formula; space group; case; method; remark; result; experiment
WVS3Se; Imm2; Cl substituting for S (site 2 of 3), 1 in 12; r2SCAN; -; "DOS within ~0.4 eV of EF 0.179 states/eV per atom; spin polarization ratio near the Fermi energy -51.41 %; total spin moment per cell 2.908 μ_B; largest local magnetic moment (spin contribution) 0.887 μ_B"; -
Sr2Zn7Al; C222; barium dopant on a strontium site (Ba_Sr), substituted fraction x = 1/6; r2SCAN; -; energy of substitution 0.28 eV; -
LiLuTe2; P-3m1; -; HSE06; -; computed energy gap 1.69 eV; -
(101) Pt3Ga surface; I4/mcm; t_film = 9.0 Å; r2SCAN; -; work function 5.17 eV; -
(11-20) WMoCrC3 surface; P3m1; t_film = 8.5 Å; HSEsol; -; DOS within ~0.2 eV of EF 0.291 states/eV per atom; -
ordered Hf0.2Zr0.8Co; P4/mmm; -; r2SCAN; doubtful; largest local magnetic moment (spin contribution) 1.470 μ_B; -
ordered Hf0.125Ti0.875N; C2/m; zirconium dopant on a titanium site (Zr_Ti) (site 4 of 4), substituted fraction x = 1/21; r2SCAN+SOC; -; DOS within ~0.4 eV of EF 0.410 states/eV per atom; -
W7Mo5; Cmmm; vanadium dopant on a tungsten site (site 2 of 3), substituted fraction x = 1/14; PET-OMAD-S (machine-learned potential); -; energy of substitution -0.38 eV; -
Ni5SiSe2; I4/mmm; -; rVV10; -; "DOS within ~0.2 eV of EF 0.593 states/eV per atom; arithmetic mean of the Voigt and Reuss shear moduli 40.74 GPa; Young's modulus (Voigt–Reuss–Hill average) 100.3 GPa; C11 162.8 GPa; C12 39.57 GPa; C13 31.71 GPa"; -
Cd2SnSiAs4; I-42m; neutral Cu interstitial, 32-atom cell; HSE06; -; DOS within ~0.4 eV of EF 0.119 states/eV per atom; -
(110) ZrNH surface; F-43m; t_film = 8.8 Å; r2SCAN; -; specific surface energy 1.46 J/m2; -
Ba2La2CuAgO8; Amm2; -; PBEsol+DMFT; -; "long-time d-shell moment in the paramagnet (maximum over sites) 0.000 μ_B; largest instantaneous d-shell magnetic moment 0.420 μ_B"; -
TiS2I2; P-1; 2D slab, 2L; HISS; -; computed smallest valence-to-conduction band gap at the same k-point 2.240 eV; -
Sb3Se2; R-3m; neutral antimony-site vacancy (V_Sb) (3-fold site), 35-atom supercell; HSE06+D3(BJ); -; DOS within ~0.4 eV of EF 0.356 states/eV per atom; -
TiTe5; Cmcm; -; MGGAC; doubtful; DOS within ~0.4 eV of EF 0.239 states/eV per atom; -
FeNi4Al3; Cmmm; -; HISS; not the ground state; computed energy gap 0.00 eV; -
Ta2W4PS9Se2; P1; close pair; OFR2; doubtful: it includes the strain energy of another functional's geometry; defect pairing energy (negative when pairing is favourable) -0.743 eV; -
W2Mo; -; film, in (101) orientation,, ≈12-Å-thick layer, film plane {310} in the underlying cubic frame, outermost W exchanged for Ta; PBEsol; -; "nearest-neighbor distance averaged over all atoms 2.681 Å; thickness t measured between outermost atomic centres 10.72 Å; substituent–host nearest-neighbor distance in the film 2.648 Å"; -
stannous sulfide; P4/nmm; -; r2SCAN; doubtful: it relaxed to a cell whose proportions differ from the given one's by over 8%; computed energy gap 0.81 eV; SnS (orthorhombic, Pnma): band gap 1.07 eV (ceramic)
palladium monosilicide; P4/nmm; -; SevenNet-0 (machine-learned potential); -; mean atomic volume 14.4 A^3/atom; PdSi (Pnma): volume 14.65 Å³/atom (diffraction)
BaPbOsO6; P312; neutral lead self-interstitial (Pb_i), pure-element reservoirs, 27-atom supercell; r2SCAN; -; E_f -0.95 eV; -
Y3PdAl3Si2; P-62m; -; HSE06; -; DOS within ~0.2 eV of EF 0.327 states/eV per atom; -
(10-10) Ti3Ir2Ge3 surface; P-62m; t_film = 18.3 Å; r2SCAN+SOC; -; specific surface energy 2.11 J/m2; -
Rb3FeO3; C2/m; N substituting for O (5-fold site), 1 in 12; mBEEF; doubtful; computed largest gap near EF 0.898 eV; -
Hf5TiN6; P-6m2; neutral Ti vacancy, 48-atom cell, from the pure elements; HSE06; doubtful: it includes the strain energy of another functional's geometry; E_f 4.30 eV; -
NbSn2; I4/mcm; -; r2SCAN; -; "cell length a 6.955 Å; cell length c 5.571 Å; theoretical density 8.142 g/cm^3; nearest-neighbor distance averaged over all atoms 2.903 Å; closest atom–atom distance 2.785 Å"; NbSn2 (Fddd): density 8.08 g/cm³
fluorite-type platinum dialuminide; -; titanium dopant on a platinum site (Ti_Pt), substituted fraction x = 1/8; r2SCAN; -; DOS within ~0.4 eV of EF 0.466 states/eV per atom; -
(001) PdGeBi surface; C2/m; t_film = 15.0 Å; HSE06; -; computed energy gap 0.00 eV; -
ordered Si0.5Ge0.3Sn0.2; Imm2; neutral germanium on the tin site (Ge_Sn) (next to 2 Ge and 2 Si), 30-atom supercell; HSE06; -; "computed largest gap near EF 0.695 eV; computed occupied-unoccupied gap 0.695 eV"; -
(100) LaIrSn3 surface; I4mm; t_film = 4.8 Å; r2SCAN; -; "nearest-neighbor distance averaged over all atoms 2.744 Å; separation of the film's two opposite outermost atomic planes 3.895 Å; closest atom–atom distance 2.614 Å"; -
BaB2VO6; R-3; mercury dopant on a boron site (Hg_B), substituted fraction x = 1/8; HSE06; doubtful: it includes the strain energy of another functional's geometry; energy of substitution 8.58 eV; -
Cd3S2Te; Imm2; -; LDA; doubtful: it includes the strain energy of another functional's geometry; E_f -0.52 eV per atom; -